Calculated properties

PET-MAD-S 1.6+D3(BJ) (machine-learned potential) predicts that SnPt2S3Se3 in P3m1, no. 156 has a lowest optical phonon frequency at Γ (imaginary shown as negative) of 26.82 1/cm.
DFT (r2SCAN) gives MgPb3S4 in R-3m, no. 166 a heat of formation of -0.87 eV per atom.
hybrid DFT (HSE06) gives CrAl3 in I4/mmm, no. 139 a DOS within ~0.4 eV of EF of 0.235 states/eV per atom and a maximum site-projected spin moment of 3.442 μ_B.
hybrid DFT (HSE06) predicts that manganese disulphide (MnS2) in P63mc, no. 186 ((0001) biaxial strain, ε = -3.6%) has a computed energy gap of 0.00 eV. As measured, unstrained MnS2 (Pa-3) has a band gap of 2.0 eV (approximate value quoted from Zhou et al.).
SevenNet-l3i5+D3(BJ) (machine-learned potential) gives Cd3Mg2Se4Te in Imm2 a G_VRH of 13.55 GPa, a polycrystalline Young's modulus (Hill) of 37.05 GPa, a Voigt-Reuss-Hill Poisson ratio ν_VRH of 0.367, a longitudinal wave velocity of the polycrystalline aggregate of 3.660 km/s, a polycrystalline shear wave velocity of 1.679 km/s and a θD from elastic constants of 184.1 K.
AM05+U predicts that infinite-layer YNiO2 has a DOS within ~0.2 eV of EF of 0.318 states/eV per atom and an average band velocity magnitude at EF of 5.027 10⁵ m/s.
hybrid DFT (HSE06) predicts that Ta4Pd in I4/m, no. 87 (at 2.5 GPa) has a DOS within ~0.2 eV of EF of 0.670 states/eV per atom.
DFT (PBEsol) gives In2Ga3As3Sb2 in R3m a V/N of 27.3 A^3/atom.
DFT (PBEsol) gives TaZn8 in I4/mmm, no. 139 a V/N of 14.7 A^3/atom.
hybrid DFT (HSE06) gives Li5RuO4 in C2/m a maximum site-projected spin moment of 2.356 μ_B.
hybrid DFT (HSE06) predicts that BeNaAgSiSe4 in C2, no. 5 has a computed energy gap of 2.05 eV.
PET-OMat-S (machine-learned potential) predicts that NiCo5Ge3 in P63/mcm, no. 193 has a heat of formation of -0.13 eV per atom.
MACE-MPA-0 (machine-learned potential) gives ZrPt7 in Fm-3m, no. 225 (uniaxial [111] strain of -1.5%) a V/N of 16.2 A^3/atom.
DD-RSH-CAM predicts that tantalum(V) oxide (Ta2O5) in C2/m, no. 12 ((010) biaxial strain, ε = -2.25%) has a computed Eg (direct) of 6.363 eV. Experiment gives unstrained Ta2O5 (Amm2) a band gap of 4.0 eV (powder, diffuse reflectance).
HSE12 predicts that Ta6NbWC4N4 in Fmm2 (+2% uniaxial strain along [010], other dimensions held) has a DOS within ~0.4 eV of EF of 0.316 states/eV per atom.
DFT (PBEsol) predicts that W5V2 in I4/mmm, no. 139 (in the Nb5V2 lattice) has a DOS within ~0.2 eV of EF of 0.562 states/eV per atom.